Formula & Symmetry & Method & Remark & Result & observed \\
\hline
monoclinic Ba2Ru3O10 & C2/m, No. 12 & DFT (r2SCAN) & - & average QTAIM charge of Ba 1.66 e; average QTAIM charge of Ru 2.14 e; average QTAIM charge of O -0.97 e & - \\
tetragonal Hf2Co2Pt2ZnAl & P-4m2, No. 115 & DFT (r2SCAN) & - & d ln M/d ln V 0.70; inverse volume compressibility 178 GPa & - \\
ScRhO3 & Cmcm & DFT (r2SCAN) & - & c-axis hole effective mass 1.9 m_e; a-axis hole effective mass 5.0 m_e; hole eff. mass (b direction) 8.6 m_e & - \\
hexagonal TbPtIn & P-62m, No. 189 & DFT (r2SCAN) & - & plasma frequency ωp 3.77 eV; root mean square (RMS) electron velocity on the Fermi surface 3.70 ×10⁵ m/s; resistivity–mean free path product (ρλ) 15.9 ×10⁻¹⁶ Ω m²; smallest intraband plasma frequency 3.16 eV; ωp,max 4.76 eV; resistivity–mean free path product along the best axis 9.61 ×10⁻¹⁶ Ω m² & - \\
Mn3RhTe8 & R-3m & r²SCAN+rVV10 & - & calculated E_gap with SO coupling 0.00 eV & - \\
monoclinic CoTaTe3 & P21/m, No. 11 & r²SCAN+rVV10 & - & principal EFG component Vzz at the Co site 2.07 ×10²¹ V/m²; EFG asymmetry parameter η at the Co site 0.55; magnitude of the Co quadrupole coupling constant 21.0 MHz; highest Co NQR frequency 4.36 MHz; principal EFG component Vzz at the Ta site -8.09 ×10²¹ V/m²; EFG asymmetry parameter η at the Ta site 0.76 & - \\
KLaPuCl6 & P-31c & r²SCAN+rVV10 & - & calculated direct gap Eg^dir 0.57 eV; calculated E_gap with SO coupling 0.37 eV & - \\
monoclinic Y2MgRu2 & C2/c, No. 15 & DFT (r2SCAN) & - & plasma frequency ωp 2.90 eV; root mean square (RMS) electron velocity on the Fermi surface 3.26 ×10⁵ m/s; resistivity–mean free path product (ρλ) 20.6 ×10⁻¹⁶ Ω m²; smallest intraband plasma frequency 1.87 eV; ωp,max 3.63 eV; resistivity–mean free path product along the best axis 13.8 ×10⁻¹⁶ Ω m² & - \\
K2PuCl4F2 & C2/m & r²SCAN+rVV10 & - & energy above the hull (EAH) 40 meV atom⁻¹; cohesive energy of the solid 4.09 eV atom⁻¹; density 3.81 g/cm³; formation energy with SOC -2.710 eV atom⁻¹ & - \\
rhombohedral KZn2(BO3)Br2 & R32, No. 155 & r²SCAN + spin-orbit coupling & - & r2SCAN band gap with spin-orbit coupling 4.30 eV & optical gap = 5.93 eV (UV absorption) \\
rhombohedral Y8P3SeS4 & R-3m, No. 166 & DFT (r2SCAN) & - & perceptual lightness L* 43; CIELAB a* 47; CIELAB yellow-blue coordinate b* -9; C* 47 & - \\
rhombohedral barium hexafluoroiridate(IV) (BaIrF6) & R-3, No. 148 & DFT (r2SCAN) & - & occupation n_5p per Ba atom 6.0; occupied Ba 5p band centre relative to the VBM -11.08 eV; occupation n_5d per Ir atom 6.4; occupied Ir 5d band centre relative to the VBM -3.22 eV; occupation n_2p per F atom 5.6; occupied F 2p band centre relative to the VBM -4.47 eV & - \\
monoclinic Ga2I3 & P21/c, No. 14 & r²SCAN+rVV10 & - & band gap pressure coefficient -124 meV/GPa; calculated ∂Eg/∂(ln V) 1.54 eV; calculated dE_g^dir/d ln V 1.90 eV; inverse volume compressibility 12.5 GPa & - \\
CaGa & Cmcm & DFT (r2SCAN) & - & mean Bader atomic volume of calcium 16.0 Å3; mean Bader atomic volume of gallium 35.5 Å3 & - \\
NaAg2SbCl8 & P-1 & r²SCAN+rVV10 & - & average electron effective mass 2.40 m_e & - \\
rhombohedral SrNpBr6 & R-3, No. 148 & r²SCAN+U & - & magnitude of the Br quadrupole coupling constant 104 MHz; highest Br NQR frequency 52.8 MHz & - \\
tetragonal Sc2ZrPd3 & P4/mmm, No. 123 & DFT (r2SCAN) & - & E_form -0.8 eV atom⁻¹ & - \\
tetragonal Sc2BiN & P4/nmm, No. 129 & hybrid DFT (HSE06) & - & calculated E_gap with SO coupling 0.00 eV & - \\
MgV2Ru3 & P4/mmm & DFT (r2SCAN) & - & average QTAIM charge of Mg 1.57 e; average QTAIM charge of V 1.17 e; average QTAIM charge of Ru -1.30 e & - \\
LiTa2SbO8 & Cmmm & DFT (r2SCAN) & - & occupation n_5d per Ta atom 2.3; occupied Ta 5d band centre relative to the VBM -4.03 eV; occupation n_5s per Sb atom 0.6; occupied Sb 5s band centre relative to the VBM -8.33 eV; occupation n_5p per Sb atom 1.0; occupied Sb 5p band centre relative to the VBM -5.07 eV & - \\
tetragonal Hf2MnFe & P4/mmm, No. 123 & DFT (r2SCAN) & - & plasma frequency ωp 5.72 eV; root mean square (RMS) electron velocity on the Fermi surface 4.34 ×10⁵ m/s; resistivity–mean free path product (ρλ) 7.27 ×10⁻¹⁶ Ω m²; smallest intraband plasma frequency 5.55 eV; ωp,max 6.05 eV; resistivity–mean free path product along the best axis 6.00 ×10⁻¹⁶ Ω m² & - \\
orthorhombic Ta3NiB3 & Cmcm, No. 63 & DFT (r2SCAN) & metallic, and in good metals electrons carry most of the heat & bulk/shear modulus ratio 1.40; longitudinal elastic wave velocity (vl) 6.49 km/s; transverse elastic wave velocity vt 3.92 km/s; Debye-averaged speed of sound 4.33 km/s; Debye temperature TD 579 K; minimum lattice contribution to the thermal conductivity 1.6 W/(m·K) & - \\
tetragonal Li2BaAsP & I4mm, No. 107 & DFT (r2SCAN) & - & E_form -1.0 eV atom⁻¹ & - \\
orthorhombic BaCuIn & Pnma, No. 62 & DFT (r2SCAN) & - & occupation n_5p per Ba atom 5.9; occupied Ba 5p band center relative to the Fermi level -14.10 eV; occupation n_3d per Cu atom 9.8; occupied Cu 3d band center relative to the Fermi level -2.99 eV; occupation n_5s per In atom 1.5; occupied In 5s band center relative to the Fermi level -5.44 eV & - \\
orthorhombic Li5ScCl8 & Cmmm, No. 65 & DFT (r2SCAN) & - & energy separation between the two highest valence bands 0.00 eV & - \\
monoclinic C8H10N4NiO6 & P21/c, No. 14 & r²SCAN+rVV10 & - & NN Ni–N separation 2.02 Å & - \\
YAu3 & Pmmn & DFT (r2SCAN) & metallic, and in good metals electrons carry most of the heat & bulk/shear modulus ratio 3.99; longitudinal elastic wave velocity (vl) 3.24 km/s; transverse elastic wave velocity vt 1.40 km/s; Debye-averaged speed of sound 1.58 km/s; Debye temperature TD 174 K; minimum lattice contribution to the thermal conductivity 0.46 W/(m·K) & - \\
triclinic MnPaPu2O8 & P-1, No. 2 & hybrid DFT (HSE06) & - & calculated bandgap energy 2.7 eV & - \\
tetragonal HfTaMn & I4mm, No. 107 & DFT (r2SCAN) & - & magnitude of the Ta quadrupole coupling constant 1024 MHz; highest Ta NQR frequency 219 MHz; principal EFG component Vzz at the Mn site -0.02 ×10²¹ V/m² & - \\
orthorhombic Cu2SiSe3 & Imm2, No. 44 & DFT (r2SCAN) & - & shear modulus μ 30.3 GPa; E 79.6 GPa; Poisson coefficient 0.32; density 5.24 g/cm³; inverse volume compressibility 71.7 GPa; AU 0.81 & Cu2SiSe3 (β, monoclinic, Cc): density = 5.237 g/cm³ (X-ray density) \\
orthorhombic MgSb & Pnma, No. 62 & r²SCAN+rVV10 & - & abs. cross section per particle volume (small sphere in water, 400–700 nm) 11 μm²/μm³; abs. cross section per particle volume (small sphere in water, 700–1350 nm) 2.4 μm²/μm³ & - \\
monoclinic C6H4IN3 & P21/c, No. 14 & r²SCAN+rVV10 & - & hole band mass in a direction inclined at 7° to [100] 2.2 m_e; hole eff. mass (b direction) 9.3 m_e; effective hole mass along a direction tilted 7° from the normal to the a–b plane 11 m_e & - \\